{"compound": "monoclinic CuAgGeS2Te", "space_group": "Cm", "system": "(010)-plane biaxial strain: +3%, cell clamped out of plane", "method": "r²SCAN", "remark": "without LO-TO splitting", "ω_max(Γ) [1/cm]": 351}
{"compound": "GeO2", "space_group": "Ima2", "method": "r²SCAN", "remark": "without LO-TO splitting", "ω_max(Γ) [1/cm]": 1002, "measured": "GeO2 (rutile-type, P42/mnm): highest zone-centre phonon = 873 cm⁻¹ (300 K, micro-Raman spectroscopy)"}
{"compound": "hexagonal NaCuGa2O4", "space_group": "P-6m2", "method": "HSE06", "remark": "without LO-TO splitting", "ω_max(Γ) [1/cm]": 742}
{"compound": "tetragonal CaGeN", "space_group": "P4/nmm", "system": "+3% strain applied along the [001] axis", "method": "r²SCAN", "remark": "without LO-TO splitting", "ω_max(Γ) [1/cm]": 700}
{"compound": "MoCo2", "space_group": "Immm", "method": "r²SCAN", "remark": "without LO-TO splitting", "ω_max(Γ) [1/cm]": 252}
{"compound": "NbCo4Al", "space_group": "F-43m", "system": "+1.5% uniaxial strain along [001], other dimensions held", "method": "HSE06", "remark": "without LO-TO splitting", "ω_max(Γ) [1/cm]": 387}
{"compound": "rhombohedral AgIrS2", "space_group": "R-3m", "method": "PET-OMat-S (machine-learned potential)", "remark": "without LO-TO splitting", "ω_max(Γ) [1/cm]": 398}
{"compound": "monoclinic CaZnSi", "space_group": "C2/m", "method": "PET-MAD-S 1.6 (machine-learned potential)", "remark": "without LO-TO splitting", "ω_max(Γ) [1/cm]": 347}